trigonal InScMo2O8 in P-3m1, #164 by DFT-LDA (remark: doubtful) → average electron effective mass 1.30 mₑ
orthorhombic VIrO4 in Cmmm, #65 by r2SCAN meta-GGA → net magnetic moment μ 0.11 Bohr magnetons per atom
monoclinic ScMo5 in C2/m, #12, at 6 GPa by WC → average DOS within approximately ±0.2 eV of the Fermi level 0.666 states/eV per atom
tetragonal LaPdZnPb2 in I-4m2, #119 by DFT (PBEsol) → formation energy -0.36 eV atom⁻¹
Mg3RhGa2 in Immm, -2% uniaxial strain along [100] by r2SCAN meta-GGA → unit-cell edge length a 3.202 Å, b 4.393 Å, c lattice constant 15.19 Å, density ρ 4.898 g cm⁻³, mean nearest-neighbor separation 2.646 Å, minimum first-shell coordination distance d_min of Rh 2.522 Å
trigonal Co2Sn2Si in P-3m1, #164 by r2SCAN-L → formation energy 0.00 eV atom⁻¹
1T-SnSe2 in P-3m1, #164 by rVV10 → V/N 27.1 Å^3/atom [experiment: volume 25.74 Å³/atom (diffraction)]
trigonal Zr2C in P-3m1, #164, lattice fixed to that of Nb2C by r2SCAN meta-GGA → wavenumber of the lowest-lying optical phonon at the Brillouin zone centre (negative if imaginary) 207.4 1/cm
rhombohedral Sr7CaN4 in R3m, #160 by DFT (PBEsol) → calculated energy band gap 0.00 eV
orthorhombic NbMoSi2 in Imm2, #44 by DFT (PBEsol) → Poisson's ratio ν_H in the Hill approximation 0.324, polycrystalline P-wave velocity 6.628 km s⁻¹, aggregate shear-wave velocity V_S 3.383 km s⁻¹, Debye temperature (elastic) 450.6 K
Sr2Ca2Mg2AsP3 in Cm by DD-r2SCANH → calculated minimum vertical band gap 2.398 eV
tetragonal AgPdZn2 in P4/mmm, #123 by PET-OMAD-S (machine-learned potential) (remark: doubtful: it relaxed to a cell whose proportions differ from the given one's by over 8%) → Hill-averaged shear modulus G_H 33.89 GPa, E_Hill 93.67 GPa, elastic stiffness c11 177.7 GPa, elastic stiffness c12 92.88 GPa, elastic stiffness c13 127.3 GPa, elastic stiffness c33 141.4 GPa
monoclinic Al6AsPS4 in C2/m, #12 by SOGGA11 → average DOS within approximately ±0.4 eV of the Fermi level 0.273 states/eV per atom
orthorhombic Sr2HgF6 in Immm, #71 by r2SCAN+D3(BJ)-ATM → V/N 15.4 Å^3/atom
tetragonal BaIn2Ga2 in I4/mmm, #139, at 4 GPa by PET-OMat-S (machine-learned potential) (remark: without LO-TO splitting) → highest phonon wavenumber at q = 0 (without LO–TO splitting) 220 1/cm
trigonal ZrHf2SSe5 in P3m1, #156 by DFT (PBEsol) → calculated energy band gap 0.29 eV
PtSi2 in Fm-3m by RPA@r2SCAN → formation energy -0.35 eV atom⁻¹
rhombohedral KIrSe2 in R3m, #160 by DFT (PBEsol) → formation energy -0.63 eV atom⁻¹
TiSi3C4 in P3m1 by PET-MAD-S 1.6 (machine-learned potential) → elastic stiffness c44 89.09 GPa, Poisson's ratio ν_H in the Hill approximation 0.226, polycrystalline P-wave velocity 10.45 km s⁻¹, aggregate shear-wave velocity V_S 6.214 km s⁻¹, Debye temperature (elastic) 920.9 K
tetragonal Ti2MoRu in P4/mmm, #123 by HSE06 hybrid DFT → bulk modulus 215 GPa
Ta2WMoC4 in Amm2 by optB88-vdW → formation energy -0.25 eV atom⁻¹
monoclinic Ba2SrPbPt2O6 in Cm, #8 by MACE-MPA-0 (machine-learned potential) → formation energy -1.79 eV atom⁻¹
hexagonal AgCuGa2O4 in P-6m2, #187, (0001) in-plane biaxial strain of -3.6% by HSE06 hybrid DFT → calculated minimum vertical band gap 3.135 eV, E_strain 31.97 meV/atom, half-trace of the in-plane stress tensor (compression negative) -13.25 GPa
MgHg2Zn2Te5 in R3m by DFT (PBEsol) → Hill-averaged shear modulus G_H 15.90 GPa, E_Hill 42.46 GPa, elastic stiffness c11 67.24 GPa, elastic stiffness c12 30.92 GPa, elastic stiffness c13 28.63 GPa